Calculated properties

We ran r2SCAN on WHfN2 [P63/mmc, no. 194] and found that its energy of formation is -0.83 eV/atom.
When Ni4Mg5Gd8 [P2/m, no. 10] is calculated with r2SCAN, the energy of formation is -0.15 eV/atom.
When Mg2AgF7 [P-1, no. 2] is calculated with r2SCAN, the energy of formation is -2.74 eV/atom.
When RhNi2LiO6 [C2/m, no. 12] is calculated with r2SCAN, the energy of formation is -1.15 eV/atom.
When CsH (cesium hydride) [Pm-3m, no. 221] is calculated with r²SCAN+rVV10, the energy of formation is -0.30 eV/atom. Measurements on CsH (Fm-3m) find a formation enthalpy of -54.21 kJ/mol (powder, tabulated standard enthalpy of formation).
We ran r2SCAN on CrU4Si3 [I4/mcm, no. 140] (no spin) and found that its energy of formation is -0.23 eV/atom.
We ran r2SCAN on PtAl2 [Pnma] and found that its energy of formation is -0.86 eV/atom. Experimentally, PtAl2 (Fm-3m) has a formation enthalpy of -252 kJ/mol, or -0.8706 eV/atom (quoted from the de Boer and Pretorius compilations).
When AcNaCs2I6 [Pmc21, no. 26] is calculated with r²SCAN+rVV10, the energy of formation is -1.71 eV/atom.
We ran PBE on Cr2N (dichromium nitride) [Pnnm, no. 58] and found that its energy of formation is -0.38 eV/atom. Experiment gives Cr2N (hexagonal close-packed, N superlattice, P-31m) a formation enthalpy of -31 kcal/mol, or -0.448 eV/atom (298 K).
When Cs2Ti(TeO3)3 [P63/m] is calculated with r2SCAN, the energy of formation is -1.74 eV/atom.
We ran r2SCAN on InLa3 [I4/mmm, no. 139] and found that its energy of formation is -0.37 eV/atom.
When NbMnI4 [P-3m1, no. 164] is calculated with r²SCAN+U+rVV10, the energy of formation is -0.63 eV/atom.
When LiCuNbBr7 [P1] is calculated with r²SCAN+rVV10, the energy of formation is -0.98 eV/atom.
We ran r²SCAN+U on TiCr2O5 [P-1, no. 2] and found that its energy of formation is -2.71 eV/atom.
We ran PBE on Mg3O(BO3)Br [R3m] and found that its energy of formation is -2.27 eV/atom.
We ran r2SCAN on Sn4CuPtLa2 [I-42m, no. 121] and found that its energy of formation is -0.59 eV/atom.
We ran PBE on rhombohedral silver tantalate [R3c, no. 161] and found that its energy of formation is -1.98 eV/atom.
When CaB2C2 [I4/mcm, no. 140] is calculated with r2SCAN, the energy of formation is -0.42 eV/atom.
When SnAu2Na2 [Fdd2, no. 43] is calculated with r2SCAN, the energy of formation is -0.36 eV/atom.
We ran r²SCANh on La2H4Te [P-3m1] and found that its energy of formation is -0.97 eV/atom.
We ran r2SCAN on Ta2La3N6 [I4/mmm, no. 139] and found that its energy of formation is -1.65 eV/atom.
When WHfLi2O6 [R3, no. 146] is calculated with r2SCAN, the energy of formation is -2.79 eV/atom.
We ran PBE0 on ThCa2F8 [I4/mmm, no. 139] and found that its energy of formation is -4.17 eV/atom.
When WLu2O6 [C2/c, no. 15] is calculated with HSE06, the energy of formation is -3.05 eV/atom.